r²SCAN, of the electrons alone, at long wavelengths run on TaO(AsO4) (space group Cc) finished: birefringence = 0.234, refractive index = 1.962
r²SCANh, of the electrons alone, at long wavelengths run on In5SnIrSi2O8S (space group I4) finished: birefringence = 0.102, refractive index = 2.452
r²SCAN, of the electrons alone, at long wavelengths run on LiBiS2 (space group R-3m) finished: birefringence = 0.571, refractive index = 2.944
r²SCAN+U, of the electrons alone, at long wavelengths run on MgWO4 (space group C2/m) finished: birefringence = 0.076, refractive index = 1.834 [experiment: MgWO4 (P2/c): refractive index 1.988 (at 633 nm, least principal value, prism coupler)]
HSE06, of the electrons alone, at long wavelengths run on Ca2AlTaN4 (space group I-4) finished: birefringence = 0.007, refractive index = 2.201
r²SCAN, of the electrons alone, at long wavelengths run on lanthanum scandate (LaScO3) (space group P42mc) finished: birefringence = 0.033, refractive index = 2.163 [experiment: LaScO3 (Pnma): refractive index 2.11 (film, ellipsometry at 400 nm)]
r²SCANh, of the electrons alone, at long wavelengths run on CdZnSi2As4 (space group I-4) finished: birefringence = 0.005, refractive index = 3.226
r²SCAN, of the electrons alone, at long wavelengths run on lutetium tantalate (LuTaO4) (space group I41/a) finished: birefringence = 0.056, refractive index = 2.088
HSE06, on the structure from r²SCAN+rVV10, of the electrons alone, at long wavelengths run on monoclinic MnSb2S4 (space group C2/m) finished: birefringence = 0.551, refractive index = 2.936
HSE06, on the structure from r²SCAN+rVV10, of the electrons alone, at long wavelengths run on MgMnS2 (space group Pmn21) finished: birefringence = 0.024, refractive index = 2.053
HSE06, on the structure from r²SCAN+U, of the electrons alone, at long wavelengths run on TiV2O6 (space group C2/m) finished: birefringence = 0.116, refractive index = 2.311
HSEsol, of the electrons alone, at long wavelengths run on cinnabar-type mercury selenide finished: birefringence = 0.314, refractive index = 3.068 [experiment: HgSe (F-43m): refractive index 3.46 (at 589 nm)]
PBE0, of the electrons alone, at long wavelengths run on RbTlEr4Ta2W4O24 (space group P2) finished: birefringence = 0.083, refractive index = 1.986
r²SCAN+U, of the electrons alone, at long wavelengths run on tetragonal tungsten(VI) oxide (space group P4/ncc) finished: birefringence = 0.409, refractive index = 2.366 [experiment: WO3 (P21/c): size of the birefringence 0.42 (single crystal, 298 K, maximum birefringence, modified Chaulnes method), refractive index 2.3]
HSEsol, of the electrons alone, at long wavelengths run on Cs2SnI2Cl4 (space group I4/mmm) finished: birefringence = 0.099, refractive index = 1.790
r²SCANh, of the electrons alone, at long wavelengths run on cubic gallium phosphide finished: birefringence = 0.000, refractive index = 2.981 [experiment: refractive index 3.45 (zincblende, 298 K)]
HSE06, on the structure from r²SCAN+U, of the electrons alone, at long wavelengths run on ferric titanate (Fe2TiO5) (space group Cmc21) finished: birefringence = 0.069, refractive index = 2.271 [experiment: Fe2TiO5 (pseudobrookite, Cmcm): refractive index 2.39 (at 589 nm)]
r²SCAN, of the electrons alone, at long wavelengths run on lithium strontium phosphate (LiSrPO4) (space group P63) finished: birefringence = 0.002, refractive index = 1.614
r²SCAN0, of the electrons alone, at long wavelengths run on cesium metagermanate (Cs2GeO3) (space group Cmcm) finished: birefringence = 0.039, refractive index = 1.649
r²SCAN+U, of the electrons alone, at long wavelengths run on TiWO5 (space group P4/n) finished: birefringence = 0.056, refractive index = 2.012
r²SCAN+U, of the electrons alone, at long wavelengths run on Sr2RhVO6 (space group I4/m) finished: birefringence = 0.021, refractive index = 3.260
r²SCAN, of the electrons alone, at long wavelengths run on Zr3Pt3Sb4 (space group I-43d) finished: birefringence = 0.000, refractive index = 5.135
B3LYP, of the electrons alone, at long wavelengths run on Li2AlBTe4 (space group I-4) finished: birefringence = 0.071, refractive index = 2.444
r²SCANh, of the electrons alone, at long wavelengths run on Hf2(CN2)F6 (space group P42/mcm) finished: birefringence = 0.491, refractive index = 1.647
r²SCAN, of the electrons alone, at long wavelengths run on Ac2O3 (space group P-3m1) finished: birefringence = 0.012, refractive index = 2.046
r²SCAN, of the electrons alone, at long wavelengths run on InSbSe3 (space group Pnma) finished: birefringence = 0.377, refractive index = 3.261
r²SCANh, of the electrons alone, at long wavelengths run on α-bismuth triborate finished: birefringence = 0.155, refractive index = 1.791 [experiment: refractive index 1.757 (single crystal, at 1064 nm, least principal value, 298 K)]
r²SCAN, of the electrons alone, at long wavelengths run on lanthanum oxybromide (LaOBr) (space group P4/nmm) finished: birefringence = 0.075, refractive index = 2.073 [experiment: LaOBr (tetragonal, P4/nmm): refractive index 2 (Tb- or Tm-doped phosphor)]
r²SCAN0, of the electrons alone, at long wavelengths run on YAM (Y4Al2O9) (space group P21/c) finished: birefringence = 0.027, refractive index = 1.779 [experiment: Y4Al2O9 (phase not stated): refractive index 1.76 (sputtered film, visible range)]
r²SCAN, of the electrons alone, at long wavelengths run on B2P2O7F2 (space group P-1) finished: birefringence = 0.064, refractive index = 1.538
r²SCAN, of the electrons alone, at long wavelengths run on ScAlCTe (space group P41) finished: birefringence = 0.017, refractive index = 3.047
r²SCAN, of the electrons alone, at long wavelengths run on MgAl2Ti3O10 (space group Amm2) finished: birefringence = 0.111, refractive index = 2.065